Computed values

The (10-11) surface of Li2SnN2 in P-3m1 (5.0 Å film) was studied in PBE+D3(BJ), where its CBM depth below vacuum equals 2.01 eV.
Al substituting for Ge (site 1 of 2) in HfZrGe2O8 in I-4m2 (1 in 6) was studied in LAK, where its maximum spin magnetic moment on a single atom equals 0.156 Bohr magnetons.
The Cuᵢ× defect in β-cristobalite SiO₂ in I4̄2d (O-rich chemical potentials, 24 atoms per supercell, biaxial ε∥ = +1% in (001)) was studied in MACE-MPA-0 (machine-learned potential), where its defect formation enthalpy ΔHf equals 3.11 eV.
A sheet of FeSe in P4/nmm (1 layer) was studied in DFT (PBEsol) (remark: doubtful), where its vacuum work function equals 4.39 eV. Experimentally, FeSe (P4/nmm) has a work function of 5.05 eV (on the (001) face, by laser photoemission, on a cleaved crystal).
Within MACE-MPA-0 (machine-learned potential), the V_Si× defect (site 2 of 2) in monoclinic GeSi₃O₈ in P2/m (vs. pure elements, 48 atoms/cell) is found to have a defect formation enthalpy ΔHf of 13.16 eV.
The Cd_Sb defect (next to 6 Se) in rhombohedral GeSb₂Se₂Te₂ in R3m (substitution level 1/8) was studied in rVV10, where its theoretical gap between the highest occupied and lowest unoccupied levels equals 0.000 eV.
Within rev-vdW-DF2, monoclinic W₄Se₅Te₃ in Pm is found to have a theoretical max. energy gap near EF of 0.821 eV and a theoretical gap between the highest occupied and lowest unoccupied levels of 0.821 eV.
Within DFT (PBE), WSnSi2O8 in I-4m2 is found to have a theoretical VBM–CBM gap of 0.00 eV.
a monoclinic Na₅Cl₃Br₂(100) slab in C2/m (9.1 Å slab) was studied in HSE06@PBE, where its CBM depth below vacuum equals 1.75 eV.
Within hybrid DFT (HSE06), a MgO(001) slab (12.6 Å slab) is found to have a CBM depth below vacuum of 1.37 eV. In the lab, MgO (rocksalt, Fm-3m) shows an electron affinity of 0.85 eV (300 K).
Within DFT-LDA, a hexagonal Na₆SiTe(112̄0) slab in P6̄m2 (8.0 Å slab) is found to have a vacuum work function of 3.06 eV.
The Li_Ta× defect in LiNbO3-type LiTaO₃ (40-site supercell) was studied in DFT (PBE), where its total magnetization of the cell equals 4 Bohr magnetons and its maximum spin magnetic moment on a single atom equals 0.746 Bohr magnetons.
Within TPSS, orthorhombic Si₄C₃Ge in Pmm2 is found to have an average DOS within approximately ±0.4 eV of the Fermi level of 0.104 states/eV per atom.
Within MACE-MPA-0 (machine-learned potential), the V_Ti× defect (site 3 of 3) in monoclinic ZrTi₂N₃ in P2/m (vs. pure elements, 24 atoms/cell) is found to have a defect formation enthalpy ΔHf of 3.94 eV.
Within DFT (PBEsol), the V_C× defect in α-Nb₂C in Pnma (C-rich limit, 24-atom supercell) is found to have a defect formation enthalpy ΔHf of 3.05 eV.
Within hybrid DFT (HSE06), a 2D sheet of As₂S₃ is found to have a CBM depth below vacuum of 3.48 eV.
Within DFT (PBEsol), a FeSi-type OsSi(001) slab in P2₁3 (9.5 Å slab) is found to have an E_surf of 3.00 J m-2.
Within DFT (PBE), trigonal In₂GaTe₃ in P3̄m1 is found to have an average DOS within approximately ±0.4 eV of the Fermi level of 0.450 states/eV per atom.
Within DFT (r2SCAN), monoclinic MgCdZn₆O₈ in Cm is found to have a me* of 0.20 m0.
The V_Pt× defect in a sheet of PtPdS₄ (vs. pure elements, 36 atoms/cell) was studied in DFT (PBEsol), where its defect formation enthalpy ΔHf equals 4.16 eV.
Within DFT (PBE), a 2D sheet of WTiSe₄ is found to have a vacuum work function of 5.55 eV.
The Ga_In defect (next to 1 In and 3 Se) in hexagonal In₂SeS in P6₃mc (substitution level 1/16) was studied in PBE+D3(BJ), where its length of lattice vector a equals 3.930 Å, its c equals 16.37 Å, its ⟨dNN⟩ (dopant site, 4-fold coordination) equals 2.529 Å and its ΔV/V (per-atom volumes) equals -1.034 %.
Bi substituting for Se (site 2 of 2) in Al4TeSe2S in P3m1 (1 in 8) was studied in PBE+D3(BJ) (remark: doubtful: the moment doesn't fit the electron count, so bands are partly filled on this k-mesh), where its total magnetization of the cell equals 0.542 Bohr magnetons and its maximum spin magnetic moment on a single atom equals 0.121 Bohr magnetons.
Within PBE+D3(BJ), rhombohedral Sb₂S₃ in R3̄m is found to have a V/N of 23.5 A^3/atom. Measurements on Sb2S3 (Pnma) find a volume of 24.38 Å³/atom (293 K, diffraction).